MACE-MPA-0 (machine-learned potential) predicts that Hg2NiRh [No. 123] (remark: doubtful: it relaxed to a cell whose proportions differ from the given one's by over 8%; without LO-TO splitting) has a highest Γ-point phonon frequency of 166 cm-1.
DFT (PBEsol) predicts that InZnPtBa [No. 160] (+1.5% uniaxial strain along [0001], other dimensions held) (remark: without LO-TO splitting) has a highest Γ-point phonon frequency of 187 cm-1.
DFT (PBEsol) predicts that Cu2PtNiSr4P4 [No. 44] (-2% biaxial strain in the (001) plane) (remark: without LO-TO splitting) has a highest Γ-point phonon frequency of 353 cm-1.
r2SCAN meta-GGA predicts that WTa2SiC4 [No. 156] (+1.6% biaxial strain in the (0001) plane) (remark: without LO-TO splitting) has a highest Γ-point phonon frequency of 714 cm-1.
DFT (PBEsol) gives ScMoN3 [Ama2] (+3% biaxial strain in the (100) plane) (remark: without LO-TO splitting) a highest Γ-point phonon frequency of 889 cm-1.
DFT (PBEsol) gives La2Rh2Ag [P2/m] (+1.2% biaxial strain in the (001) plane) (remark: doubtful: it relaxed to a cell whose proportions differ from the given one's by over 8%; without LO-TO splitting) a highest Γ-point phonon frequency of 173 cm-1.
DFT (PBEsol) predicts that Pb4SnS4Se [R3m] (remark: without LO-TO splitting) has a highest Γ-point phonon frequency of 232 cm-1.
DFT (PBEsol) predicts that Cd6SeS3Te2 [No. 5] (+3.6% shear strain between [100] and [010]) (remark: without LO-TO splitting) has a highest Γ-point phonon frequency of 266 cm-1.
EAM (force field) predicts that Ag2AuPd5 [No. 10] (remark: without LO-TO splitting) has a highest Γ-point phonon frequency of 204 cm-1.
PET-OMAD-S+D3(BJ) (machine-learned potential) predicts that boron monoselenide [No. 166] (at 1.5 GPa) (remark: without LO-TO splitting) has a highest Γ-point phonon frequency of 1035 cm-1.
r2SCAN meta-GGA gives TlNaSeTe [No. 24] (remark: without LO-TO splitting) a highest Γ-point phonon frequency of 184 cm-1.
r²SCAN+D3(BJ) predicts that Bi4Sb2S3 [No. 164] (+2.25% biaxial strain in the (0001) plane, other dimensions held) (remark: without LO-TO splitting) has a highest Γ-point phonon frequency of 209 cm-1.
SevenNet-l3i5 (machine-learned potential) predicts that hafnon (hafnium silicate) (remark: without LO-TO splitting) has a highest Γ-point phonon frequency of 966 cm-1. Experiment gives it a highest zone-centre phonon of 1018 cm⁻¹ (Raman spectroscopy).
MACE-MPA-0 (machine-learned potential) predicts that CuMn2Y [No. 160] (on the lattice of YMn2Zn) (remark: without LO-TO splitting) has a highest Γ-point phonon frequency of 221 cm-1.
r2SCAN meta-GGA gives RuIn3 [P42/mnm] (+2.4% uniaxial strain along [110], other dimensions held) (remark: without LO-TO splitting) a highest Γ-point phonon frequency of 240 cm-1.
r2SCAN meta-GGA predicts that Ca2AsCl [No. 123] (remark: without LO-TO splitting) has a highest Γ-point phonon frequency of 222 cm-1.
r²SCAN+rVV10 gives gold(I) fluoride [No. 139] (remark: without LO-TO splitting) a highest Γ-point phonon frequency of 227 cm-1.
DFT (PBEsol) predicts that Ag3Pd2Mg3 [No. 189] (remark: without LO-TO splitting) has a highest Γ-point phonon frequency of 300 cm-1.
r2SCAN meta-GGA predicts that CuSi [Immm] (remark: without LO-TO splitting) has a highest Γ-point phonon frequency of 417 cm-1.
PET-MAD-S 1.6 (machine-learned potential) predicts that Li3NbTe4 [P-43m] (remark: without LO-TO splitting) has a highest Γ-point phonon frequency of 352 cm-1.
r2SCAN meta-GGA predicts that AlGa2InN2As2 [No. 6] (remark: without LO-TO splitting) has a highest Γ-point phonon frequency of 524 cm-1.
HSE06 hybrid DFT predicts that Cu2Hf2Si2AsP [No. 99] (remark: without LO-TO splitting) has a highest Γ-point phonon frequency of 325 cm-1.
DFT (PBEsol) predicts that Ga2ZnAgBa [No. 119] (remark: without LO-TO splitting) has a highest Γ-point phonon frequency of 172 cm-1.
PBEsol+D3(BJ)-ATM predicts that Ga2MgTe4 [No. 111] (remark: without LO-TO splitting) has a highest Γ-point phonon frequency of 290 cm-1.